Ta2O5 (Pmm2) (+1% biaxial strain in the (001) plane) was studied in PBE0@PBE, where its theoretical smallest direct gap equals 4.993 eV. When unstrained Ta2O5 (Amm2) is measured, the band gap is 4.0 eV (powder, diffuse reflectance).
HfPtSe$_4$ (P2/m, no. 10) (+0.5% uniaxial strain along [001]) was studied in mBJ (remark: doubtful), where its theoretical smallest direct gap equals 0.934 eV.
Within HSE, WTeO6 (P4mm) is found to have a theoretical smallest direct gap of 2.630 eV.
ordered Ge$_{0.5}$Sn$_{0.5}$BrI (R3m, no. 160) was studied in rev-vdW-DF2, where its theoretical smallest direct gap equals 1.733 eV.
Within DFT-LDA, hexagonal germanium oxide (-1.2% biaxial strain in the (0001) plane) is found to have a theoretical smallest direct gap of 3.355 eV. Experimentally, unstrained GeO2 (hexagonal, quartz type, P3121) has a band gap of 6.6 eV.
Ba$_2$SnTiO$_6$ (Pmm2, no. 25) (on the lattice of Sr2SnTiO6) was studied in HSEsol, where its theoretical smallest direct gap equals 3.997 eV.
Pb$_3$WS$_6$ (Fm$\bar{3}$m, no. 225) (on the lattice of Ba3WS6) was studied in HSE, where its theoretical smallest direct gap equals 0.327 eV.
ordered Ti$_{0.5}$Zr$_{0.5}$S$_2$ (P3m1, no. 156) (-0.75% uniaxial strain along [11-20]) was studied in PBE+D3(BJ), where its theoretical smallest direct gap equals 0.409 eV.
An ultrathin sheet of aluminium nitride was studied in GGA-PBEsol, where its theoretical smallest direct gap equals 3.658 eV.
Within DFT-LDA, an ultrathin sheet of Hf$_3$SSe$_5$ is found to have a theoretical smallest direct gap of 0.552 eV.
GeSn$_2$N$_4$ (I$\bar{4}$2d, no. 122) was studied in HSE06@PBE, where its theoretical smallest direct gap equals 1.421 eV.
A sheet of WMoS4 was studied in GGA-PBE, where its theoretical smallest direct gap equals 1.716 eV.
Within GW (G0W0 from PBE), rocksalt calcium monosulfide is found to have a theoretical smallest direct gap of 4.931 eV. In the lab, CaS (Fm-3m) shows a smallest direct gap of 5.34 eV (NaCl structure, 2 K, at X).
ordered In$_{0.25}$Ga$_{0.25}$Al$_{0.5}$P (Pm, no. 6) was studied in LAK, where its theoretical smallest direct gap equals 2.083 eV.
Al$_2$ZrO$_5$ (Cmcm, no. 63) (+2% biaxial strain in the (001) plane) was studied in HSE03, where its theoretical smallest direct gap equals 6.271 eV.
YScAl$_2$O$_6$ (Imm2, no. 44) was studied in DFT-LDA, where its theoretical smallest direct gap equals 3.774 eV.